PET-OMat-S (machine-learned potential) gives Ta3NbC4 (space group Pm-3m) a formation energy of -0.61 eV/atom. LDA predicts that a neutral Sb vacancy (site 1 of 4) in In5AlN2Sb4 (space group Pm) (24 atoms per supercell) has a density of states within about 0.4 eV of the Fermi level of 0.267 states/eV per atom. optB86b-vdW predicts that BiSbTe3 (space group R3m) (remark: doubtful: it includes the strain energy of another functional's geometry) has a formation energy of -0.17 eV/atom. PBE gives Cd incorporated on the Al sublattice (site 2 of 2) in ScInAl4N6 (space group Cm) (25% Cd doping) a lattice constant a of 5.823 Å, a lattice constant b of 10.09 Å, a lattice constant c of 5.307 Å, a mean distance from the doped site to its 4 nearest neighbours of 2.271 Å and a change in volume per atom of 8.500 %. SevenNet-0 (machine-learned potential) gives Co2GaAl2 (space group P3m1) a formation energy of -0.49 eV/atom. SevenNet-0 (machine-learned potential) predicts that monoclinic NaOH (remark: doubtful) has a formation energy of -1.36 eV/atom. In experiments on NaOH (Cmcm), the formation enthalpy is -427 kJ/mol, or -1.48 eV/atom (298 K). PBEsol predicts that Pt2Cd3Ga (space group Pn-3m) (remark: doubtful) has a density of states within about 0.4 eV of the Fermi level of 0.379 states/eV per atom. PBE gives an ultrathin sheet of Sn4TeS5Se2 a calculated band gap of 0.00 eV. PBEsol predicts that Zr6CoAlSb (space group P-62m) has a calculated band gap of 0.00 eV. vdW-DF-C09 gives neutral antisite S on the Mo sublattice (next to 6 S) in ordered MoS1.5Se0.5 (space group P3m1) (24 atoms per supercell) (remark: doubtful) a net spin moment of the cell of 0.403 μB and a largest spin moment on one atom of 0.075 μB. LDA predicts that the (0 1 0) surface plane of BaSe2 (space group C2/c) (4.8 Å thick layer) has a surface energy of 0.54 J/m2. PBE predicts that the (1 1 0) surface plane of NiCuAl (space group F-43m) (3.9 Å thick layer) has a mean distance to the nearest neighbour of 2.381 Å, a distance between the film's outermost nuclei of 2.248 Å and a shortest distance between two atoms of 2.351 Å. PBEsol predicts that the (1 0 0) surface plane of BaFe2PAs (space group I4mm) (7.7 Å thick layer) (remark: doubtful) has a mean distance to the nearest neighbour of 2.397 Å, a distance between the film's outermost nuclei of 6.031 Å and a shortest distance between two atoms of 2.106 Å. r2SCAN predicts that the (1 1 0) surface plane of TiTaNb2C4 (space group P4mm) (11.1 Å thick layer) has a density of states within about 0.2 eV of the Fermi level of 0.387 states/eV per atom. PBE predicts that Nb8As5P3 (space group P1) has a density of 7.369 g/cm³, a mean distance to the nearest neighbour of 2.578 Å, a lattice constant a of 6.296 Å, a lattice constant b of 6.841 Å, a lattice constant c of 6.861 Å and a mean distance from P to its 6 nearest neighbours of 2.580 Å. LDA gives Li6VBr7Cl (space group I4mm) a net magnetic moment of 0.20 μB/atom. PBEsol gives N incorporated on the O sublattice (5-fold site) in double perovskite Sr2CuTeO6 (3.33% N doping) (remark: doubtful: the moment doesn't fit the electron count, so bands are partly filled on this k-mesh) a net spin moment of the cell of 5.77 μB and a largest spin moment on one atom of 0.660 μB. optB88-vdW predicts that an ultrathin sheet of 2H-WTe2 (2 monolayers) has a calculated smallest direct gap of 1.053 eV. r2SCAN gives the (0 1 0) surface plane of SiO2 (space group Pna21) (10.6 Å thick layer) an ionization energy of 8.35 eV. When SiO2 (amorphous) is measured, the ionisation energy is 9.4 eV. PBEsol gives a neutral Sn vacancy (site 3 of 3) in ordered Sn0.3Si0.7 (space group Cm) (30-atom host supercell, Sn-rich regime) (remark: doubtful) a formation energy of 2.38 eV. PBEsol gives VMo3N4 (space group P-3m1) a density of states within about 0.4 eV of the Fermi level of 0.419 states/eV per atom. PW91 predicts that the (0 1 0) surface plane of In2AlP2Sb (space group Imm2) (6.3 Å thick layer) has a work function of 4.67 eV. PET-OMat-S (machine-learned potential) gives GdYN2 (space group P4/mmm) a bulk modulus of 149 GPa. PBEsol predicts that the (1 0 1) surface plane of theta-Al2Cu (space group I4/mcm) (5.6 Å thick layer) has a surface energy of 1.30 J/m2. LDA gives ordered Mg0.6Zn0.4O (space group C2/m) a lattice constant a of 9.828 Å, a lattice constant b of 2.964 Å, a lattice constant c of 7.243 Å, a density of 5.131 g/cm³, a mean distance to the nearest neighbour of 2.083 Å and a β of the conventional cell of 119.5 °. PET-OMAD-S (machine-learned potential) gives the (0 0 1) surface plane of PbBi (space group Fm-3m) (12.8 Å thick layer) a surface energy of 0.23 J/m2. PET-MAD-S 1.6 (machine-learned potential) predicts that a neutral Ge vacancy (site 2 of 5) in ordered Ge0.625Si0.375 (space group Cm) (32-atom host supercell, Si-rich regime) has a formation energy of 3.00 eV. HSE03 predicts that the (0 1 0) surface plane of AlH3 (space group Pnnm) (7.3 Å thick layer) (remark: doubtful: the cells may differ in a second way, such as a distortion that only some of them made, so their differences needn't come from the stated change) has a calculated band gap of 3.64 eV. Experiment gives bulk AlH3 (R-3c) an optical gap of 3.72 eV (powder, UV-vis diffuse reflectance absorption edge). PBE predicts that the (11-20) surface plane of Si2CGe (space group R3m) (7.1 Å thick layer) has a density of states within about 0.2 eV of the Fermi level of 0.198 states/eV per atom. PBEsol predicts that the (0001) surface of InGaO3 (space group R-3) (4.7 Å film) has a surface energy of 1.28 J/m2. MACE-MPA-0 (machine-learned potential) predicts that Hf3SiO8 (space group Immm) has a highest zone-centre vibration of the computed cell of 808.5 cm⁻¹ and an energy of mixing from HfO2 and SiO2 in the P42/mnm structure of 108.3 meV/atom. EAM (force field) gives TiW3 (space group Fm-3m) an energy of mixing from W and Ti in the Im-3m structure of 165.9 meV/atom.